chalcopyrite AgGaS2 by HSE06 hybrid DFT => theoretical band gap E_g 2.3 eV; vs experiment: band gap = 2.75 eV (298 K)
intermetallic Mn2Fe in No. 139 by r2SCAN meta-GGA => formation energy from the elements 0.1 eV atom⁻¹
ilmenite NaSbO3 by r2SCAN meta-GGA => incompressibility 85 GPa
chalcopyrite LiGaTe2 in No. 122, temperature: 800 by PET-MAD, by classical dynamics => mean α_L (300–800 K) from uMLIP molecular dynamics 17.3 ×10⁻⁶ K⁻¹
HfPtAl in P-62m by r2SCAN meta-GGA => crystallographic density D_x 12.80 g/cc, E_compound − E_competing phases 7 meV/atom, E_coh per atom 6.35 eV atom⁻¹, electronic density of states at the Fermi level N(E_F) 0.65 per eV per atom
NdZnAsO(103) surface in No. 129 by r2SCAN+rVV10 (remark: may be polar) => surface energy per unit area 1.1 J/m^2
Mn5O8 (manganese oxide) in No. 12 by HSE06 hybrid DFT => maximum on-site magnetic moment 4.13 Bohr magnetons, magnetisation μ_0M 0.00 T, energy of the lowest non-ferromagnetic order relative to the ferromagnetic state -17 meV per magnetic atom; vs experiment: ordered moment = 3.8 μB (for Mn, 9 K, neutron powder diffraction)
HfVO4 (hafnium vanadium oxide) in No. 12 by r2SCAN+U => formation energy from the elements -3.1 eV atom⁻¹
Zn2GaCr3Se8 (zinc gallium chromium selenide) in No. 166 by HSE06 hybrid DFT => volume 21 Å3/atom
BaCu3S3 (barium copper sulfide) in No. 62 by r2SCAN+rVV10 => total magnetic moment per atom 0.0 Bohr magnetons per atom
Zr4N3 (zirconium nitride) in No. 12, compare: mixture by RPBE against the same mixture relaxed again => energy above the competing-phase mixture (RPBE) -15 meV/atom
Mn(NO3)2 in No. 205 by r2SCAN+U => incompressibility 34 GPa
In3GaO6 (indium gallium oxide) in No. 148 by G0W0@r2SCAN, before the exciton => theoretical QP gap E_g (G₀W₀, no e–h interaction) 3.35 eV
CsCuO (cesium copper oxide) in No. 139 by r2SCAN meta-GGA => total magnetic moment per atom 0.0 Bohr magnetons per atom
CsTe4 in Pbcm by r2SCAN+rVV10 => elastic shear modulus 5 GPa, Young's modulus of elasticity 13 GPa
MgCN2 in No. 122 by r2SCAN meta-GGA => incompressibility 61 GPa
GdTaC2 (gadolinium tantalum carbide) in No. 166 by r2SCAN meta-GGA => shear strain at maximum shear stress 15 %, ideal shear strength on the (001) plane along the a axis 20.2 GPa
CrN2 in P63/mmc, (0001) surface, no spin by r2SCAN meta-GGA (remark: may be polar) => surface energy per unit area 2.9 J/m^2
Mn3RhAs4 (manganese rhodium arsenide) in No. 10, (21-1) surface by r2SCAN meta-GGA => surface energy per unit area 0.9 J/m^2
β-Ca3N2 by r2SCAN+rVV10 => crystallographic density D_x 2.74 g/cc, E_compound − E_competing phases 14 meV/atom, E_coh per atom 4.23 eV atom⁻¹; vs experiment: Ca3N2 (α, Ia-3): density = 2.67 g/cm³ (X-ray)
Sr2IrO5 (strontium iridium oxide) in No. 62 by HSE06 hybrid DFT => theoretical band gap E_g 1.9 eV
Bi2ZnO5 in Pbca by r2SCAN meta-GGA => theoretical band gap E_g 0.7 eV
CaFe4B4 (calcium iron boride) in No. 86 by r2SCAN meta-GGA => crystallographic density D_x 5.35 g/cc, E_compound − E_competing phases 37 meV/atom, E_coh per atom 5.31 eV atom⁻¹, electronic density of states at the Fermi level N(E_F) 0.15 per eV per atom
ZnBe3Te4 (zinc beryllium telluride) in No. 215 by HSE06, with r2SCAN's spin-orbit correction => theoretical absorber band gap in the cell 2.41 eV
Ag2MgSnSe4 (silver magnesium tin selenide) in No. 111 by the RPA on formation and cohesion (on r2SCAN's orbitals) (remark: from white Sn) => random-phase-approximation (RPA) formation energy -0.58 eV atom⁻¹
Ba2Rh3Sn5 in Ibam by r2SCAN meta-GGA => total magnetic moment per atom 0.0 Bohr magnetons per atom
LiAgF2 in R-3m by r2SCAN meta-GGA => formation energy from the elements -2.1 eV atom⁻¹
NaCrSi2O6 in No. 15 by r2SCAN+U (remark: the magnetic order is undecided) => magnetisation μ_0M 0.33 T, energy of the lowest non-ferromagnetic order relative to the ferromagnetic state 0.0 meV per magnetic atom
HgBeTe2 (mercury beryllium telluride) in No. 122, carriers: electrons by a thermal average over PBEsol's bands (fitted to HSE06's, with spin-orbit coupling) => electron conductivity effective mass (HSE06) 0.317 mₑ
Li3WO4 (lithium tungsten oxide) in No. 2 by HSE06 hybrid DFT => theoretical band gap E_g 2.0 eV
Ba2Ta5O9 (barium tantalum oxide) in No. 123 by r2SCAN meta-GGA => volume 13 Å3/atom
beta-NiZn in No. 221 by r2SCAN meta-GGA => incompressibility 170 GPa